First-principles data

Crystal	Symmetry	System	Theory	Remark	Result	expt.
(111)-oriented L12 PtFe3 surface	Pm-3m, #221	thickness t = 4.2 Å	DFT (PBEsol)	-	surface formation energy 2.26 J/m²	-
(100)-oriented NiIrSi2 surface	Pmn21, #31	thickness t = 3.5 Å	DFT (PBE)	-	electron work function 4.55 eV	-
(110)-oriented ordered W0.5Mo0.5N surface	I4mm, #107	thickness t = 4.0 Å	DFT (PBE)	-	density of states within about 0.2 eV of the Fermi energy 0.440 states/eV per atom	-
reidite (ZrSiO4)	I41/a	(001) surface, 7.8 Å film	DFT (LDA)	-	theoretical band gap E_g 4.14 eV	bulk ZrSiO4 (body-centred tetragonal, I41/amd): band gap 6.5 eV (approximate experimental value)
In2S2Se	C2, #5	-	DFT (PBE)	-	G_VRH 19.65 GPa; Young's modulus E in the Hill approximation 53.68 GPa; Voigt-Reuss-Hill Poisson ratio ν_VRH 0.366; polycrystalline longitudinal sound velocity 4.249 km/s; polycrystalline shear wave velocity 1.954 km/s; θ_D from the mean sound velocity 227.1 K	-
gallium monoarsenide	I-4m2, #119	Ga-site Si, 12.5% Si doping, -2% biaxial strain in the (001) plane	AM05	-	theoretical highest occupied to lowest unoccupied eigenvalue gap 0.000 eV	-
ordered In0.25Ga0.75S	-	sheet	DFT (LDA)	doubtful: it includes the strain energy of another functional's geometry	mixing enthalpy ΔH_mix with respect to GaS and InS in the same 2D structure 17.47 meV per atom	-
Al6Co5Ru	P4/mmm, #123	neutral O interstitial, 24-atom simulation cell, with respect to the elemental phases	DFT (PBE)	doubtful	E_f -0.17 eV	-
zinc(II) chloride	R-3m, #166	sheet, 2-layer stack	r2SCAN+rVV10	-	E_vac − E_CBM 3.11 eV	-
Sb4AsTe4Br	-	Sb-site Mg (site 4 of 4) in a sheet, x_Mg = 25%	PBE+D3(BJ)	doubtful	electron work function 5.20 eV	-
W2SSe3	P3m1	neutral S vacancy, 24-atom cell, from the pure elements	PET-OMAD-S+D3(BJ) (machine-learned potential)	-	E_f 3.98 eV	-
ordered Sn0.2Si0.8C	P3m1, #156	neutral C vacancy (site 2 of 5), 40-atom simulation cell, with respect to the elemental phases	DFT (LDA)	doubtful: it includes the strain energy of another functional's geometry	E_f 3.79 eV	-
(001)-oriented rock-salt tin(II) selenide surface	-	thickness t = 11.9 Å	hybrid DFT (HSE06)	-	ionization energy 4.18 eV	SnSe (orthorhombic (GeS-type, Pnma)): ionisation energy 4.92 eV ((100) face, XPS secondary cut-off)
(010)-oriented TaPb2YO6 surface	Amm2, #38	thickness t = 12.4 Å	DFT (r2SCAN)	-	ionization energy 5.96 eV	-
(11-20)-oriented AlWN2 surface	P3m1, #156	thickness t = 7.4 Å	AM05	-	electron work function 3.48 eV	-
ordered Ga0.5Al0.5P	P-4m2, #115	neutral P self-interstitial, 32-atom simulation cell, with respect to the elemental phases	DFT (PBE)	doubtful: it includes the strain energy of another functional's geometry	E_f 3.63 eV	-
Pt2Rh	P-3m1, #164	biaxially strained by +1.5% in the (0001) plane ({111} in cubic notation)	DFT (PBE)	-	density of states within about 0.4 eV of the Fermi energy 1.682 states/eV per atom	-
(111)-oriented OsRb2Br6 surface	Fm-3m, #225	thickness t = 6.0 Å	DFT (r2SCAN)	-	density of states within about 0.2 eV of the Fermi energy 0.487 states/eV per atom; spin polarization P close to the Fermi level -100 %; maximum local spin moment 1.252 Bohr magnetons	-
RbLuO2	R-3m	-	DFT (r2SCAN)	-	unit-cell edge length a 3.410 Å; lattice constant c 19.48 Å	a = 3.4, c = 19.15 Å (diffraction)
TiIrSi2	Pmc21	-	MACE-MPA-0 (machine-learned potential)	-	formation energy from the elements -0.53 eV atom⁻¹	-
Bi2Pd	I4/mmm	(100) surface, 6.7 Å film	DFT (r2SCAN)	-	electron work function 4.23 eV	-
W2MoSi6	Fmmm	neutral Si vacancy (next to 1 Mo, 5 Si and 4 W), 27-atom cell, from the pure elements	r2SCAN+SOC	doubtful: it includes the strain energy of another functional's geometry	E_f 2.84 eV	-
lautite (CuAsS)	Pnma	neutral S interstitial, 24-atom cell, from the pure elements	PET-OMAD-S (machine-learned potential)	-	E_f 1.19 eV	-
Al4CoRu3	Im-3m	-	DFT (r2SCAN)	-	B_0 214 GPa	-